When an Y<sub>6</sub>Ru<sub>5</sub>Ag(001) slab (space group Immm, No. 71) (21.5 Å film) is calculated with HSE06 (remark: doubtful: it includes the strain energy of another functional's geometry), the surface energy is 1.77 J m-2.
We ran r²SCAN on Co<sub>Pt</sub> (next to 8 Ni and 4 Pt) in Pt<sub>3</sub>Ni<sub>5</sub> (space group Cmmm, No. 65) (1 in 12) and found that its density of states within about 0.4 eV of the Fermi energy is 1.056 states/eV per atom, its spin polarization P close to the Fermi level is -67.04 %, its total spin magnetic moment of the cell is 23.27 Bohr magnetons and its maximum spin magnetic moment on a single atom is 2.126 Bohr magnetons.
We ran rev-vdW-DF2 on the (11-20) surface of Pd2InGa (space group P63/mmc) (8.3 Å film) and found that its work function φ is 4.59 eV.
When Ge<sub>6</sub>SnSi<sub>3</sub>C<sub>6</sub> (space group Pm, No. 6) is calculated with r²SCAN, the average distance between Si and its 3 nearest neighbours is 1.955 Å and the average distance between Sn and its 3 nearest neighbours is 2.191 Å.
When V<sub>Si</sub><sup>0</sup> (site 1 of 2) in Fe<sub>2</sub>AlSi (space group Pm-3m, No. 221) (32-atom cell, from the pure elements) is calculated with MACE-MPA-0 (machine-learned potential), the energy of formation is 2.35 eV.
When Co<sub>C</sub> in diamond (C) (1 in 54) is calculated with r²SCAN, the cell parameter a is 3.591 Å, the doped-site bond distance d<sub>avg</sub>, averaged over the 4 nearest neighbours is 1.739 Å and the ΔV/V (per-atom volumes) is 2.608 %.
When a Pd<sub>2</sub>GeSi(110) slab (space group P4mm, No. 99) (4.8 Å film) is calculated with PBEsol, the density of states within about 0.2 eV of the Fermi energy is 0.194 states/eV per atom.
We ran PBEsol on a CdS(110) slab (space group P4<sub>2</sub>/mnm, No. 136) (12.5 Å film) and found that its surface energy is 1.14 J m-2.
We ran GFN1-xTB (tight binding) on Ge<sub>3</sub>C<sub>5</sub> (space group Cm, No. 8) (remark: doubtful: the cell and its end members may not have kept one structure) and found that its mixing energy relative to Ge and C in the P63/mmc structure is 1233 meV atom⁻¹.
We ran HSE06 on Cr<sub>Sn</sub><sup>0</sup> in ZnCr<sub>2</sub>SnO<sub>6</sub> (space group R3, No. 146) (40-atom cell) and found that its calculated width of the largest electronic gap close to E<sub>F</sub> is 2.012 eV, its calculated gap between the highest occupied and lowest unoccupied levels is 2.012 eV, its total spin magnetic moment of the cell is 26 Bohr magnetons and its maximum spin magnetic moment on a single atom is 2.643 Bohr magnetons.
When N<sub>C</sub> (next to 4 Ge) in Ge<sub>6</sub>Si<sub>5</sub>C<sub>3</sub> (space group Cm, No. 8) (1 in 6) is calculated with r2SCAN+SOC, the density of states within about 0.4 eV of the Fermi energy is 0.098 states/eV per atom.
We ran HSE12 on a (110) film of WMoGe<sub>4</sub> (about 9 Å thick) and found that its calculated bandgap is 0.00 eV.
We ran r²SCAN on Ni<sub>Co</sub> in CoAl<sub>11</sub> (space group P-3m1, No. 164) (1 in 4) (remark: doubtful) and found that its total spin magnetic moment of the cell is 2.448 Bohr magnetons and its maximum spin magnetic moment on a single atom is 0.935 Bohr magnetons.
We ran WC on Cu<sub>Pt</sub> in delafossite PtCoO<sub>2</sub> (1 in 7) (remark: doubtful: the average over energy may be far from the value at the Fermi level itself, and can even change the other way) and found that its density of states within about 0.4 eV of the Fermi energy is 0.322 states/eV per atom.
When an Ir<sub>5</sub>Rh<sub>4</sub>(001) slab (space group Immm, No. 71) (22.8 Å film) is calculated with r2SCAN+D3(BJ)-ATM+SOC, the work function φ is 5.46 eV.
When Ca<sub>2</sub>PbI<sub>6</sub> (space group P-31m, No. 162) is calculated with r²SCAN, the hole effective mass m<sub>h</sub>* harmonically averaged over directions is 2.599 mₑ.
When a neutral Y-on-Sc antisite in Y3Sc2 (space group R-3m) (35-atom cell) is calculated with r²SCAN, the average outward movement of the atoms coordinating the defect site is 0.043 Å and the largest displacement magnitude among host-lattice atoms is 0.056 Å.
When V<sub>S</sub><sup>0</sup> (next to 2 Mn and 1 Ti) in a sheet of TiMn<sub>2</sub>S<sub>6</sub> (27-atom cell) is calculated with HISS (remark: doubtful), the ionization potential (IP) is 6.28 eV.
When CoAgAl<sub>2</sub> (space group I-4m2, No. 119) is calculated with EAM (force field) (remark: doubtful: it relaxed to a cell whose proportions differ from the given one's by over 8%), the bulk modulus K is 128 GPa.
When a half-Heusler LiZnAs(110) slab (space group F-43m, No. 216) (4.2 Å film) is calculated with PBEsol, the surface energy is 0.52 J m-2.
We ran rVV10 on Au substituting for Ge in GeI2 (space group P63mc) (1 in 8) and found that its total spin magnetic moment of the cell is 1 Bohr magnetons and its maximum spin magnetic moment on a single atom is 0.264 Bohr magnetons.
We ran PBEsol on Hf2ZrC3 (space group I4/mmm) and found that its V/N is 12.4 Å³ per atom.
When a KNaCu<sub>2</sub>Te<sub>2</sub>(11-20) slab (space group P-3m1, No. 164) (11.0 Å film) is calculated with HISS, the electron affinity χ is 2.40 eV.
When In<sub>Co</sub> in Heusler MnCo<sub>2</sub>Ge (1 in 16) is calculated with LDA (remark: doubtful: it includes the strain energy of another functional's geometry), the substitution energy is 3.30 eV.
When a (110) film of Ru2CoCuAl4 (about 8 Å thick, with Ag for the outermost Al) is calculated with r²SCAN, the net magnetic moment μ is 0.43 μB per atom.
We ran HSE06 on a Pd<sub>5</sub>Sn(10-10) slab (space group R32, No. 155) (8.3 Å film) (remark: doubtful: it includes the strain energy of another functional's geometry) and found that its surface energy is 1.48 J m-2.
We ran r²SCAN on TiV<sub>3</sub>C<sub>2</sub>P<sub>2</sub> (space group P3m1, No. 156) and found that its cell parameter a is 3.092 Å and its unit cell dimension c is 10.98 Å.
When a (110) film of HfAgCuIn (about 14 Å thick, with Au for the outermost Ag) is calculated with r²SCAN, the calculated bandgap is 0.00 eV.
We ran PBEsol on V<sub>Ag</sub><sup>0</sup> (site 2 of 3) in Ag<sub>5</sub>Al (space group Cmmm, No. 65) (36-atom cell, Ag-rich) and found that its energy of formation is 0.93 eV.
We ran HSE06 on La<sub>6</sub>Pd<sub>12</sub>PtZn<sub>4</sub> (space group Amm2, No. 38) (middle pair) and found that its density of states within about 0.4 eV of the Fermi energy is 0.323 states/eV per atom.
When a neutral Ge interstitial in SrMgIrGe2 (space group I-4m2) (25-atom cell) is calculated with r2SCAN+SOC, the density of states within about 0.4 eV of the Fermi energy is 0.421 states/eV per atom.
We ran r²SCAN on HP3-SiS<sub>2</sub> and found that its cell parameter a is 5.556 Å and its unit cell dimension c is 8.693 Å. Measurements on SiS2 (I-42d) find a = 5.42, c = 8.718 Å (diffraction).